Calculated properties

## trigonal Al2PAs (space group P3m1), under uniaxial strain of +1% in the [11-20] direction
LDA results
length of lattice vector a: 3.911 Å
cell parameter along the c axis: 19.12 Å
mass density: 3.124 g cm⁻³
average nearest-neighbour interatomic distance: 2.378 Å
d_min(As–first shell): 2.413 Å
longest As bond length in the first coordination shell: 2.435 Å

## trigonal NbMoN2 (space group P-3m1), (0001)-plane biaxial strain: +1%
r2SCAN results
length of lattice vector a: 2.917 Å
cell parameter along the c axis: 5.729 Å
mass density: 8.530 g cm⁻³
average nearest-neighbour interatomic distance: 2.203 Å
d_min(N–first shell): 2.195 Å
longest N bond length in the first coordination shell: 2.227 Å

## tetragonal RbCuTiN2 (space group P-4m2), under uniaxial strain of +0.75% in the [001] direction
PBEsol results
length of lattice vector a: 3.561 Å
cell parameter along the c axis: 6.468 Å
mass density: 4.553 g cm⁻³
average nearest-neighbour interatomic distance: 2.190 Å
d_min(Cu–first shell): 2.011 Å
longest Cu bond length in the first coordination shell: 2.011 Å

## tetragonal CaTl2Si2 (space group P4mm), (110)-plane biaxial strain: -0.5%
PBEsol results
length of lattice vector a: 4.480 Å
cell parameter along the c axis: 7.058 Å
mass density: 5.919 g cm⁻³
average nearest-neighbour interatomic distance: 2.825 Å
d_min(Si–first shell): 2.738 Å
longest Si bond length in the first coordination shell: 3.236 Å

## tungsten ditelluride, two-dimensional (2D) nanosheet
PBEsol results
length of lattice vector a: 3.488 Å
average nearest-neighbour interatomic distance: 2.708 Å
thickness excluding van der Waals radii: 3.622 Å
d_min(Te–first shell): 2.708 Å
longest Te bond length in the first coordination shell: 2.708 Å

## In5AlAs6 (space group Cm)
r2SCAN results
length of lattice vector a: 22.17 Å
cell parameter along the b axis: 4.268 Å
cell parameter along the c axis: 7.390 Å
mass density: 5.292 g cm⁻³
average nearest-neighbour interatomic distance: 2.578 Å
cell angle beta (conventional cell): 109.5 deg

## monoclinic AgGaSeTe (space group Cm)
r2SCAN results
length of lattice vector a: 11.81 Å
cell parameter along the b axis: 3.946 Å
cell parameter along the c axis: 4.208 Å
mass density: 6.809 g cm⁻³
average nearest-neighbour interatomic distance: 2.624 Å
cell angle beta (conventional cell): 107.2 deg

## trigonal WMo3SeTe7 (space group P3m1), (0001)-plane biaxial strain: +0.75%
r2SCAN+rVV10 results
length of lattice vector a: 3.535 Å
cell parameter along the c axis: 28.03 Å
mass density: 7.904 g cm⁻³
average nearest-neighbour interatomic distance: 2.696 Å
d_min(Te–first shell): 2.718 Å
longest Te bond length in the first coordination shell: 2.729 Å

## brucite-type H2NiO2
rVV10 results
length of lattice vector a: 3.178 Å
cell parameter along the c axis: 4.483 Å
mass density: 3.926 g cm⁻³
average nearest-neighbour interatomic distance: 1.201 Å
experimental value: a = 3.131, c = 4.608 Å (theophrastite), density = 3.948 g/cm³ (β)

## beta-TiPt
PBEsol results
length of lattice vector a: 3.139 Å
mass density: 13.05 g cm⁻³
average nearest-neighbour interatomic distance: 2.718 Å
experimental value: a = 3.192 Å (diffraction)

## Sn4S3SeTe4 (space group P3m1)
rev-vdW-DF2 results
length of lattice vector a: 3.927 Å
cell parameter along the c axis: 24.62 Å
mass density: 5.858 g cm⁻³
average nearest-neighbour interatomic distance: 2.787 Å

## tetragonal Ba2TiSnO6 (space group P4/mmm), (001)-plane biaxial strain: -3%
PBE results
length of lattice vector a: 5.620 Å
cell parameter along the c axis: 4.217 Å
mass density: 6.699 g cm⁻³
average nearest-neighbour interatomic distance: 2.154 Å
d_min(O–first shell): 1.932 Å
longest O bond length in the first coordination shell: 2.108 Å

## tetragonal CdGe2CuO4 (space group P4mm), at p = 1 GPa
rev-vdW-DF2 results
length of lattice vector a: 3.823 Å
cell parameter along the c axis: 7.556 Å
mass density: 5.793 g cm⁻³
average nearest-neighbour interatomic distance: 2.065 Å
⟨d_NN⟩ (Ge site, 4-fold coordination): 2.148 Å

## orthorhombic IrCo5 (space group Amm2), at p = 6 GPa
PBE results
length of lattice vector a: 4.057 Å
cell parameter along the b axis: 2.557 Å
cell parameter along the c axis: 13.05 Å
mass density: 11.95 g cm⁻³
average nearest-neighbour interatomic distance: 2.466 Å
d_min(Ir–first shell): 2.513 Å

## rhombohedral Cs4HfSnCl12 (space group R-3m), (10-10)-plane biaxial strain: -3%
PBEsol results
length of lattice vector a: 7.390 Å
cell parameter along the c axis: 34.72 Å
mass density: 3.914 g cm⁻³
average nearest-neighbour interatomic distance: 2.688 Å
d_min(Sn–first shell): 2.443 Å
longest Sn bond length in the first coordination shell: 2.456 Å

## trigonal NbMoSe2S2 (space group P3m1), P3m1 ordering, 10% unlike pairs
PBE+D3(BJ) results
length of lattice vector a: 3.286 Å
cell parameter along the c axis: 12.30 Å
mass density: 5.929 g cm⁻³
average nearest-neighbour interatomic distance: 2.475 Å